First-principles data

* Fe2Pt5Zn in I4/mmm, magnetic moments reversed on every other (110) plane: r2SCAN meta-GGA mass per unit volume 16.61 g/cm3, avg. NN distance rNN 2.664 Å
* TiCuPt3Al in Amm2: r2SCAN meta-GGA mass per unit volume 13.66 g/cm3, avg. NN distance rNN 2.590 Å, a-axis lattice constant 4.433 Å, b-axis length 4.508 Å, cell parameter along the c axis 8.807 Å, average nearest-neighbor distance at the 14-coordinate Pt site 2.864 Å
* Rb2RuF6 in P-3m1: GGA-PBEsol mass per unit volume 4.391 g/cm3, avg. NN distance rNN 2.158 Å, a-axis lattice constant 5.917 Å, cell parameter along the c axis 4.813 Å, average nearest-neighbor distance at the 12-coordinate Rb site 2.996 Å
* TaW6 in C2/m: r2SCAN meta-GGA mass per unit volume 18.79 g/cm3, avg. NN distance rNN 2.735 Å, a-axis lattice constant 18.32 Å, b-axis length 4.507 Å, cell parameter along the c axis 2.762 Å, conventional unit cell angle β 95.75 °
* VCo2 in Fd-3m: GGA-PBEsol mass per unit volume 8.483 g/cm3, avg. NN distance rNN 2.400 Å, a-axis lattice constant 6.418 Å, average nearest-neighbor distance at the 6-coordinate Co site 2.269 Å
* V2Mo2SeTe7 in P3m1: rev-vdW-DF2 mass per unit volume 7.133 g/cm3, avg. NN distance rNN 2.685 Å, a-axis lattice constant 3.525 Å, cell parameter along the c axis 27.39 Å, average nearest-neighbor distance at the 6-coordinate V site 2.691 Å
* LuSc5Se4O4 in P-1: r2SCAN meta-GGA mass per unit volume 5.400 g/cm3, avg. NN distance rNN 2.335 Å, a-axis lattice constant 5.771 Å, b-axis length 6.753 Å, cell parameter along the c axis 7.312 Å, average nearest-neighbor distance at the 5-coordinate O site 2.294 Å
* O (oxygen) in P41212, external pressure of 4 GPa: rVV10 mass per unit volume 2.034 g/cm3; vs observed: O2 (solid, Pm-3n) at ambient pressure: density = 1.3587 g/cm³ (54.361 K, solid at triple point)
* PtAsS in P213: r2SCAN meta-GGA mass per unit volume 9.342 g/cm3, avg. NN distance rNN 2.372 Å, a-axis lattice constant 5.989 Å, average nearest-neighbor distance at the 4-coordinate As site 2.448 Å; vs observed: a = 5.929 Å
* HfPtSe4 in P1: rev-vdW-DF2 mass per unit volume 8.082 g/cm3, avg. NN distance rNN 2.559 Å, a-axis lattice constant 7.167 Å, b-axis length 7.199 Å, cell parameter along the c axis 11.61 Å
* Mg2CuAlTe4 in I-42m: GGA-PBEsol mass per unit volume 4.502 g/cm3, avg. NN distance rNN 2.638 Å, a-axis lattice constant 6.178 Å, cell parameter along the c axis 12.55 Å, average nearest-neighbor distance at the 4-coordinate Cu site 2.585 Å
* MnPt2Ga in Fm-3m: r2SCAN meta-GGA mass per unit volume 14.43 g/cm3, avg. NN distance rNN 2.680 Å, a-axis lattice constant 6.189 Å, average nearest-neighbor distance at the 8-coordinate Pt site 2.680 Å; vs observed: a = 6.16 Å (L21, 298 K)
* La6GdSe8 in Fm-3m, under biaxial strain of -3.6% in the (001) plane: GGA-PBEsol mass per unit volume 6.681 g/cm3, avg. NN distance rNN 2.889 Å, shortest La–X distance (X in the first shell) 2.888 Å, longest center-to-vertex distance in the La coordination polyhedron 3.021 Å, strain component in the direction normal to (001) 0.839 %
* Nb4Ag3Au5 in I4mm: r2SCAN meta-GGA mass per unit volume 13.24 g/cm3, avg. NN distance rNN 2.843 Å, a-axis lattice constant 4.020 Å, cell parameter along the c axis 26.06 Å, average nearest-neighbor distance at the 12-coordinate Nb site 2.937 Å
* C6H6N2O4Se in Cc: HSE06+D3 mass per unit volume 2.045 g/cm3, avg. NN distance rNN 1.210 Å, a-axis lattice constant 7.484 Å, b-axis length 14.68 Å, cell parameter along the c axis 7.381 Å, conventional unit cell angle β 93.84 °
* Ga2AlF6 in C2/m: GGA-PBEsol mass per unit volume 4.120 g/cm3, avg. NN distance rNN 1.840 Å, a-axis lattice constant 7.424 Å, b-axis length 7.010 Å, cell parameter along the c axis 4.694 Å, conventional unit cell angle β 112.3 °